First-principles data

When AlB2-type vanadium diboride is calculated with GGA-PBE, the lowest optical phonon at the zone centre (negative if imaginary) is 467.4 cm⁻¹. When hcp metallic silver (P6$_3$/mmc) (external pressure of 4.5 GPa) is calculated with SCC-DFTB (tight binding), the lowest optical phonon at the zone centre (negative if imaginary) is 38.48 cm⁻¹. We ran GGA-PBEsol on cubic diamond (carbon) (-0.8% biaxial strain parallel to (001)) and found that its lowest optical phonon at the zone centre (negative if imaginary) is 1320 cm⁻¹, its mean lattice thermal conductivity at 300 K is 2525 W/(m K), its lattice thermal conductivity across the c axis at 300 K is 2512 W/(m K), its lattice thermal conductivity along the c axis at 300 K is 2551 W/(m K) and its mean lattice thermal conductivity at 300 K with a single isotope of each element is 3462 W/(m K). In the lab, unstrained C (Fd-3m) shows a thermal conductivity of 2400 W/(m K) (single crystal, 295 K). In the lab, unstrained C (diamond, Fd-3m) shows a thermal conductivity of 2000 W/(m K) (293 K). When GaN$_2$Y (P$\bar{4}$m2) (external pressure of 2.5 GPa) is calculated with GGA-PBEsol, the lowest optical phonon at the zone centre (negative if imaginary) is 161.6 cm⁻¹. We ran PET-OMat-S (machine-learned potential) on ZrTaNb2N4 (P4mm) and found that its lowest optical phonon at the zone centre (negative if imaginary) is 64.73 cm⁻¹. We ran PET-OMAD-S (machine-learned potential) on hexagonal lanthanum trichloride and found that its lowest optical phonon at the zone centre (negative if imaginary) is 62.51 cm⁻¹. When A15 IrMo$_3$ is calculated with GGA-PBEsol, the lowest optical phonon at the zone centre (negative if imaginary) is 89.10 cm⁻¹. When InNaSe$_2$ (I4/mcm) is calculated with PET-OMAD-S (machine-learned potential), the lowest optical phonon at the zone centre (negative if imaginary) is 53.52 cm⁻¹.